crystal, symmetry, system, observed, theory, remark, result
Cu3AsS4, P-43m, "+2% uniaxial strain along [110], other dimensions held", -, HSE06, -, energy relative to the unstrained structure 2.802 meV/atom; stress along the uniaxial loading direction (positive for tension) 2.401 GPa
Hf4GaAlN2 (hafnium gallium aluminum nitride), P-6m2, -, -, r2SCAN+SOC, -, heat of formation -1.19 eV atom⁻¹
strontium hafnate, R3c, on the lattice of CaHfO3, -, PBEsol, -, average nearest-neighbor distance 2.116 angstrom; avg. NN distance at the Sr site (6 neighbors) 2.652 angstrom
PdKRbBrCl3, Pm, -, -, vdW-DF2, doubtful, hole effective mass mh* harmonically averaged over directions 3.644 m0
TiRuPtAl intermetallic, I-4m2, -, -, PBEsol, -, DOS near EF (about ±0.4 eV) 0.335 states/eV per atom; highest phonon frequency at q = 0 for the cell used in the calculation 385.9 cm-1
Cu3SbS4, P-43m, -2.4% uniaxial strain along [111], -, r2SCAN+rVV10, -, DOS near EF (about ±0.2 eV) 0.224 states/eV per atom
hexagonal Al4SiC4, -, "+2.25% uniaxial strain along [11-20], other dimensions held", -, r2SCAN, doubtful: a label or description may not fit the structure that was computed, maximum first-shell bond length around aluminum 2.180 angstrom
CsBeAs (cesium beryllium arsenide), P-6m2, -, -, PBEsol, -, average volume per atom 25.5 A^3/atom
TiNbRu3Al intermetallic, Amm2, -, -, MACE-MPA-0 (machine-learned potential), -, bulk modulus 249 GPa
L12 GaFe3, -, -, -, optB86b-vdW, -, lowest q = 0 optical phonon frequency ν_opt (minus sign if imaginary) 187.7 cm-1
ordered Rb0.5Cs0.5O3, Cmmm, -, -, MACE-MPA-0 (machine-learned potential), doubtful: it relaxed to a cell whose proportions differ from the given one's by over 8%, average volume per atom 21.2 A^3/atom
CaGeP2, I-42d, -, -, SevenNet-0 (machine-learned potential), -, average volume per atom 23.2 A^3/atom
AlGa4N2As3, R3m, -, -, LDA, -, average volume per atom 17.5 A^3/atom
Si2CN4, Aea2, +0.5% biaxial strain in the (001) plane, -, r2SCAN, -, average volume per atom 13.3 A^3/atom
Mg3RhCu2, P-3m1, -, -, r2SCAN, -, length of lattice vector a 4.387 angstrom; unit-cell parameter c 5.397 angstrom; density 5.593 g cm⁻³; average nearest-neighbor distance 2.659 angstrom
NiAg5 intermetallic, Cmmm, +1.5% biaxial strain in the (001) plane, -, PBEsol, -, average volume per atom 15.7 A^3/atom
Mn3Ge (manganese germanide), I4/mmm, -, "saturation moment per atom 0.23 μB (D0_22, 298 K, composition Mn3.4Ge)", r2SCAN, not the ground state; doubtful: it relaxed to a cell whose proportions differ from the given one's by over 8%, net magnetic moment μ 2.55 μB per atom
MoTiS3Se, P3m1, -, -, GFN1-xTB (tight binding), doubtful: it relaxed to a cell whose proportions differ from the given one's by over 8%, DOS near EF (about ±0.2 eV) 0.686 states/eV per atom; shear modulus (VRH average) 15.74 GPa; E_Hill 42.97 GPa; stiffness matrix element C11 133.4 GPa; stiffness matrix element C12 44.84 GPa; stiffness matrix element C13 14.86 GPa
ZrNbNiSi3 (zirconium niobium nickel silicide), Amm2, -, -, PBEsol, -, average volume per atom 15.2 A^3/atom
SnBa4SiO8, Pm, -, -, r2SCAN, -, density 5.263 g cm⁻³; average nearest-neighbor distance 2.038 angstrom; length of lattice vector a 5.977 angstrom; b 6.123 angstrom; unit-cell parameter c 7.579 angstrom; interaxial angle β in the conventional cell 110.4 °
ordered Cd0.5Hg0.5S, Pmn21, -, -, r2SCAN, -, average volume per atom 25.7 A^3/atom
cubic perovskite RbZnF3, Pm-3m, -, RbZnF3 (P63/mmc): volume 14.50 Å³/atom (diffraction), AFQMC, -, average volume per atom 13.8 A^3/atom
Ti2NbSb (titanium niobium antimonide), P4/mmm, -, -, MACE-MPA-0 (machine-learned potential), -, heat of formation -0.33 eV atom⁻¹
SrZnInCd2 intermetallic, C2, -, -, PBEsol, -, average volume per atom 24.3 A^3/atom